VAg (Pmma)
functional: DFT-LDA
calculated band-gap energy: 0.00 eV

NaAlSe2 (C2/c)
functional: DFT-LDA
cell volume per atom: 23.1 Å³/atom

TaPt4 (I4/m)
functional: HSE06 hybrid DFT
average DOS within approximately ±0.2 eV of the Fermi level: 0.718 states/eV per atom

Ca1 Cu1 La1 Pt1 (P3m1)
functional: DFT (PBEsol)
average DOS within approximately ±0.2 eV of the Fermi level: 0.619 states/eV per atom
avg. Fermi velocity vF: 3.575 10⁵ m/s
isotropic shear modulus μ (Hill approximation): 23.02 GPa
E_VRH: 61.87 GPa
elastic constant C11: 92.52 GPa
elastic constant C12: 52.75 GPa

ordered InGaS2.5Se0.5 (C2), -4.5% axial strain in the [100] direction
functional: DFT (PBEsol)
cell volume per atom: 20.2 Å³/atom

Ga2SeS2 (Cm)
functional: DFT-LDA
calculated band-gap energy: 0.60 eV

Cu1 Pt3 (P4/mmm)
functional: rev-vdW-DF2
calculated band-gap energy: 0.00 eV

tantalum carbide (Cmcm), fixed TaB cell
functional: r2SCAN meta-GGA
average DOS within approximately ±0.2 eV of the Fermi level: 0.479 states/eV per atom
avg. Fermi velocity vF: 6.536 10⁵ m/s
directionally averaged bare plasma frequency: 7.393 eV
orientation-averaged ρλ product: 6.738 10⁻¹⁶ Ω m²
experiment: unstrained TaC (Fm-3m): plasma energy = 7.9 eV (fit to optical phase data)

As2 Sr1 Zn2 (P-3m1)
functional: HSE06 hybrid DFT
calculated minimum direct band gap: 1.179 eV

Sr2Ni2Ru2Si3Ge (C2), +1.5% biaxial strain in the (001) plane
functional: r2SCAN meta-GGA
average DOS within approximately ±0.2 eV of the Fermi level: 0.363 states/eV per atom
elastic strain energy: 4.467 meV per atom
average in-plane stress (σxx + σyy)/2 (tensile > 0): 2.533 GPa

ordered Sr1.75Ca0.25As (R3m)
functional: HSE06 hybrid DFT
cell volume per atom: 44.3 Å³/atom

Cu1 In1 Se2 (R-3m)
functional: r2SCAN meta-GGA
formation enthalpy: -0.39 eV/atom
experiment: Cu1 In1 Se2 (I-42d): formation enthalpy = -200 kJ/mol